Crystal  Symmetry  System  Method  Remark  Result  experimental value
NiPt  R-3m  -  rev-vdW-DF2  -  net spin moment 0.47 μB per atom  Ni0.5Pt0.5 (alloy, Fm-3m): saturation moment per atom = 0.22 μB (average moment per atom)
Zr$_2$PtPd  Amm2  -  r²SCAN+SOC  -  mean density of states in a window of roughly ±0.2 eV centred on E$_F$ 0.461 states/eV per atom; average v$_F$ 3.960 10⁵ m/s  -
BaZrCo$_2$  P4/mmm  -  HSE12s  doubtful  mean atomic volume 23.0 Å^3/atom  -
TaNbCo$_3$Ag  R3m  -  SevenNet-l3i5 (machine-learned potential)  -  E$_{form}$ 0.10 eV/atom  -
TaRhCo  P6$_3$/mmc  (0001) biaxial strain, ε = -1.5%  r²SCAN  -  lowest Γ-point phonon frequency excluding acoustic modes (imaginary reported as negative) 75.68 cm-1  -
CoAuAg$_2$  R3m  cell parameters taken from PtAuAg$_2$  HSE06  -  calculated VBM–CBM gap 0.00 eV  -
A15 Nb$_3$Pt  -  -  MS2  -  mean atomic volume 17.0 Å^3/atom  volume = 17.13 Å³/atom (diffraction)
HfZr$_2$TiN$_4$  Pmm2  -  HSE06  -  mean density of states in a window of roughly ±0.2 eV centred on E$_F$ 0.291 states/eV per atom  -
MgZnO$_2$  Pmmn  P = 4 GPa  HSE06  -  calculated VBM–CBM gap 4.35 eV  Mg0.5Zn0.5O (alloy): band gap = 4.5 eV (film)
Mo$_2$PtNi  Pmmm  -  TM  -  mean atomic volume 14.0 Å^3/atom  -
Cs$_2$AuF  R-3m  -  WC  -  lowest Γ-point phonon frequency excluding acoustic modes (imaginary reported as negative) 45.41 cm-1  -
GaAl$_4$AsSb$_4$  R3m  (0001) biaxial strain, ε = +1.5%  PET-MAD-S 1.6 (machine-learned potential)  -  mean atomic volume 28.8 Å^3/atom  -
Rb$_2$Te$_5$  C2/m  -  r²SCAN  without LO-TO splitting  highest optical phonon frequency at Γ 168 cm-1  -
LuAg$_2$Al  Fm-3m  -  BEEF-vdW  -  mean density of states in a window of roughly ±0.2 eV centred on E$_F$ 0.376 states/eV per atom; average v$_F$ 6.998 10⁵ m/s; free-carrier plasma energy averaged over all directions 5.080 eV; direction-averaged ρλ 14.24 10⁻¹⁶ Ω m²  -
SrPtSb  P-6m2  -  r²SCAN  doubtful: two programs disagree under PBEsol  bulk resistivity at room temperature 25.7 μΩ·cm  -
8H-SiC  P63mc  at 5 GPa  HSE06+BSE  -  index of refraction n at a wavelength of 589 nm accounting for electron-hole attraction 2.710  SiC (phase not stated) at ambient pressure: refractive index = 2.68 (average)
B2 YAl  -  -  BLYP  -  mean density of states in a window of roughly ±0.2 eV centred on E$_F$ 0.418 states/eV per atom; average v$_F$ 5.299 10⁵ m/s; free-carrier plasma energy averaged over all directions 3.751 eV; direction-averaged ρλ 21.35 10⁻¹⁶ Ω m²  -
Zr$_2$TiRh$_3$  P4/mmm  -  SCAN+rVV10  -  calculated VBM–CBM gap 0.00 eV  -
tantala  C2/m  P = 9 GPa  LDA  -  calculated VBM–CBM gap 2.05 eV  Ta2O5 (Amm2) at ambient pressure: band gap = 4.0 eV (powder, diffuse reflectance)
TlCdInI$_6$  P312  -  LDA  doubtful: it relaxed to a cell whose proportions differ from the given one's by over 8%  m$_e$* 0.55 m0  -
MgYSn2  P4/mmm  -  GGA-PBEsol  -  E$_{form}$ -0.57 eV/atom  -
Ti$_2$WNi  Fm-3m  -  PET-OMat-S (machine-learned potential)  -  K$_0$ 169 GPa  -
silver aluminium selenide  P3m1  (0001) biaxial strain, ε$_∥$ = -1.5%, ε$_⊥$ = 0  GGA-PBEsol  -  strain energy 4.742 meV/atom; mean in-plane stress σ$_∥$ (positive = tensile) -2.463 GPa  -
barium yttrium oxide  Cmcm  cell parameters taken from BaLa$_2$O$_4$  GW (G0W0 from r²SCAN)  -  calculated E$_g$ (direct) 4.746 eV  -
Ca$_2$HgI$_4$  R-3m  -  LDA  -  m$_e$* 0.70 m0  -
Hg4MgS4Te  Imm2  -  PET-MAD-S 1.6 (machine-learned potential)  -  Voigt–Reuss–Hill shear modulus 14.51 GPa; VRH Young's modulus 39.79 GPa; Poisson's ratio ν$_H$ in the Hill approximation 0.371; polycrystalline longitudinal sound velocity 3.266 km s⁻¹; v$_t$ (polycrystal) 1.478 km s⁻¹; Debye temperature (elastic) 165.2 K  -
CdMnCr$_4$Se$_8$  F-43m  -  r²SCAN  without LO-TO splitting  highest optical phonon frequency at Γ 290 cm-1  -
double perovskite Ba$_2$ScNbO$_6$  -  P = 16 GPa  LDA  -  calculated VBM–CBM gap 2.82 eV  -
Sc$_3$CuNi$_2$  P4/mmm  -  MACE-MPA-0 (machine-learned potential)  -  K$_0$ 99 GPa  -
BaLa$_2$ZnTe$_5$  I4/mcm  -  r²SCAN+D4  -  m$_e$* 0.41 m0  -
GeN  Pnnm  -  LDA  -  mean atomic volume 14.4 Å^3/atom  -
IrNi$_2$InB  P4/mmm  -  OFR2  -  mean density of states in a window of roughly ±0.2 eV centred on E$_F$ 0.519 states/eV per atom  -